compound	symmetry	case	measured	functional	remark	result
tetragonal WO3	P4/ncc	Nb substituting for W, 1 in 8	undoped WO3 (P21/c): band gap 2.6 eV (bulk)	GGA-PBEsol	doubtful	calculated widest gap near the Fermi level 0.441 eV
Ga5AlN6	P3m1, trigonal	-	-	GGA-PBEsol	-	calculated widest gap near the Fermi level 2.139 eV; calculated gap between filled and empty levels 2.139 eV
Hf2ZrSe6	C2/m, monoclinic	-	-	LDA	-	calculated widest gap near the Fermi level 0.353 eV; calculated gap between filled and empty levels 0.353 eV
wurtzite AlAs	P63mc	neutral As interstitial, 36-atom cell	undoped AlAs (F-43m): band gap 2.16 eV	LDA	-	calculated widest gap near the Fermi level 0.635 eV; calculated gap between filled and empty levels 0.000 eV
HfZr3O8	I-42m	-	-	HSE06@PBE	-	calculated widest gap near the Fermi level 6.157 eV; calculated gap between filled and empty levels 6.157 eV
ordered In0.25Al0.75N	Pm, monoclinic	-	-	GGA-PBEsol	-	calculated widest gap near the Fermi level 1.974 eV; calculated gap between filled and empty levels 1.974 eV
WMoSe2Te2	P-6m2, hexagonal	neutral Se-site vacancy (VSe), 24-atom cell	-	rev-vdW-DF2	-	calculated widest gap near the Fermi level 0.268 eV; calculated gap between filled and empty levels 0.268 eV
HfZrSi2O8	I-4m2, tetragonal	neutral Zr-on-Si antisite defect (ZrSi) (site 2 of 2), 36-atom cell	-	HSE06@PBE	-	calculated widest gap near the Fermi level 6.724 eV; calculated gap between filled and empty levels 6.724 eV
K2PdCl4	P4/mmm, tetragonal	-	optical gap 1.83 eV (single crystal, 8 K, optical absorption)	SCAN	-	calculated widest gap near the Fermi level 2.084 eV; calculated gap between filled and empty levels 1.871 eV
Mg2SnSiN4	I-4, tetragonal	neutral Mg-on-Si antisite defect (MgSi), 40-atom cell	-	HSE	-	calculated widest gap near the Fermi level 2.421 eV; calculated gap between filled and empty levels 0.191 eV; net spin moment of the cell 2 μB; largest spin moment on one atom 0.289 μB
Li8P2BrCl	P2/m	-	-	GGA-PBEsol	-	calculated widest gap near the Fermi level 0.717 eV; calculated gap between filled and empty levels 0.717 eV
W3MoS8	Imm2	neutral S-on-W antisite (site 2 of 2), 24-atom cell	Mo0.25W0.75S2 (alloy, P63/mmc): optical gap 1.9 eV (1 layer, reflectance contrast at room temperature)	GGA-PBE	-	calculated widest gap near the Fermi level 0.334 eV; calculated gap between filled and empty levels 0.000 eV
Mg6Zn2Te7I	Cm, monoclinic	close pair	-	HSE	doubtful	calculated widest gap near the Fermi level 1.367 eV
Cd2Zn2S3Se	P3m1, trigonal	neutral Cd-on-Zn antisite defect (CdZn) (site 3 of 4), 48-atom cell	-	HSE06+D3(BJ)	-	calculated widest gap near the Fermi level 1.933 eV; calculated gap between filled and empty levels 1.933 eV
CsLaAsCl	R3m, rhombohedral	S-for-Cl substitution (SCl), 1 in 7	-	GGA-PBEsol	-	calculated widest gap near the Fermi level 1.495 eV; calculated gap between filled and empty levels 0.000 eV
InGa2N3	P3m1, trigonal	Sn-for-In substitution (SnIn) (site 1 of 2), 1 in 6	-	GGA-PBE	-	calculated widest gap near the Fermi level 0.557 eV; calculated gap between filled and empty levels 0.000 eV
HfZrGe2O8	I-4	-	-	rev-vdW-DF2	-	calculated widest gap near the Fermi level 4.115 eV; calculated gap between filled and empty levels 4.115 eV
Au3AsS3	R3c	-	-	PW91	-	calculated widest gap near the Fermi level 1.237 eV; calculated gap between filled and empty levels 1.237 eV
α-NaH2N	-	neutral N interstitial (N_i), 32-atom cell	-	HSE06@PBE	-	calculated widest gap near the Fermi level 2.723 eV; calculated gap between filled and empty levels 2.723 eV; net spin moment of the cell 1 μB; largest spin moment on one atom 0.181 μB
ordered WSe1.75Te0.25	P3m1, trigonal	I-for-Se substitution (ISe) (site 2 of 7), 1 in 21	-	PBE+D3(BJ)	-	calculated widest gap near the Fermi level 0.376 eV; calculated gap between filled and empty levels 0.000 eV
ordered Sc0.5Ga0.5N	P3m1, trigonal	neutral N-site vacancy (VN) (next to 3 Ga and 1 Sc), 36-atom cell	-	GGA-PBEsol	-	calculated widest gap near the Fermi level 1.319 eV; calculated gap between filled and empty levels 0.000 eV
Mo2S2SeTe	P3m1, trigonal	-	-	PBE+D2	-	calculated widest gap near the Fermi level 0.253 eV; calculated gap between filled and empty levels 0.253 eV
In2Ga4P3As3	P1, triclinic	Al-for-In substitution (AlIn) (next to 1 As and 3 P), 1 in 6	-	GGA-PBE	-	calculated widest gap near the Fermi level 0.672 eV; calculated gap between filled and empty levels 0.672 eV
CaAgAs	P31m, trigonal	neutral As-site vacancy (VAs) (next to 6 Ag and 3 Ca), 27-atom cell	-	HSE	-	calculated widest gap near the Fermi level 0.225 eV; calculated gap between filled and empty levels 0.000 eV